Computed values

According to r²SCAN+rVV10, hole self-trapping in Ga2TeSe4 [I4/m] (remark: no self-trapped carrier was found) has an energy gain of the trapped state over the delocalized state of 0.00 eV.
When Sr4IrO6 (R-3c) is measured, the volume is 14.79 Å³/atom (diffraction). According to r2SCAN, Sr4IrO6 [R-3c] has an atomic volume of 14.8 Å³/atom.
According to r2SCAN, the (103) facet of YPd2Ge2 [I4/mmm] (Pd termination above Ge) has an outward shift δz of outer Pd atoms with respect to mid-slab of -0.41 angstrom.
When Ni (Fm-3m) is measured, the mean surface energy is 2.28 J/m² (crystal-vapor). According to r2SCAN, the (10-10) facet of Ni [P6_3/mmc] (Ni termination above 2 Ni) has a surface energy of 2.20 J/m2.
As measured, Cu2ZnSiS4 (Pmn21) has a volume of 18.26 Å³/atom (296 K, diffraction). According to r2SCAN, wurtz-kesterite Cu2ZnSiS4 has an atomic volume of 17.9 Å³/atom.
At the r2SCAN level, NaLa2IrO6 [P2_1/c] shows a net magnetization of 0.00 μB per atom.
According to r²SCAN+rVV10, PdTe [R-3m] has a layer strain upon isolation from the bulk of -2.0 %, an interlayer spacing in the crystal of 6.52 angstrom and a shortest interlayer contact distance d_min of 3.56 angstrom.
At the HSE06 level, a W_Nb center in baddeleyite-type NbON (remark: further charges may be stable) shows a charge-state transition level (+/0) referenced to the VBM of 2.34 eV and a donor ionization energy (+/0) of 0.43 eV.
At the r²SCAN with HSE06 band edges level, a Li_Nb center in ordered LiTa0.5Nb0.5O3 [R3] shows a no. of unpaired e⁻ (charge +3) of 1, a no. of unpaired e⁻ (charge +2) of 0.00, a no. of unpaired e⁻ (charge +1) of 1, a no. of unpaired e⁻ (charge 0) of 0.00 and a no. of unpaired e⁻ (charge -4) of 0.00.
According to r²SCAN+rVV10, the (011) facet of C7H6NNaO3S2 [P2_12_12_1] (H termination above O (out of NaCHO2N), CH, O, S (out of CS), a half layer of C2H4, C (out of CS), C2HO, NaCHON (out of NaCHO2N), C and C2H2S, from the bulk band edges) has an electron affinity χ of 3.61 eV.
According to DD-RSH-CAM, a Mo_Sm center in β-RbSmMo2O8 (remark: 4f levels left out) has a charge-state transition level (3+/2+) referenced to the VBM of 1.52 eV, a charge-state transition level (3+/2+) under the CBM of 5.58 eV, a charge-state transition level (2+/+) referenced to the VBM of 2.95 eV, a charge-state transition level (2+/+) under the CBM of 4.15 eV, a charge-state transition level (+/0) referenced to the VBM of 4.05 eV and a donor ionization energy (+/0) of 3.05 eV.
At the HSE06 level, N on O's site next to a vacancy of O in rhombohedral LaAlO3 [R-3c] (remark: N_O–v_O(+5) may not be converged) shows a total magnetization for charge state q = +5 of 0 μB.
According to r²SCAN+rVV10, the (100) surface of C30H28Co2N6O10 [P-1] (ending in H (out of CH2) over HO (out of C2H3O), O, H (out of CoHO), CoO (out of CoHO), CH, H, CHNO, CN, CH, C2H2 (out of C2H3O), C, C, CHNO, CH2, CH (out of CH2) and 2 C) has a calculated E_gap at the surface of 1.57 eV.
According to r²SCAN+U, the (010) facet of BaFeF4 [Cmc2_1] (F termination above F and Ba, from the bulk band edges) has an electron affinity χ of 1.73 eV.
At the r²SCAN+rVV10 level, Ba2NiZn [R3m] shows a formation enthalpy of -0.09 eV atom⁻¹.
According to r²SCAN+rVV10 with HSE06 band edges, a V_Ge center in Sr3GeO [Pnma] (growth conditions most conducive to defect formation) (remark: further charges may be stable) has a defect formation energy of the +3 charge state for E_F at the valence band edge of 0.91 eV, a defect formation energy of the +2 charge state for E_F at the valence band edge of 0.32 eV, a defect formation energy of the +1 charge state for E_F at the valence band edge of 1.03 eV and a defect formation energy of the 0 charge state for E_F at the valence band edge of 1.75 eV.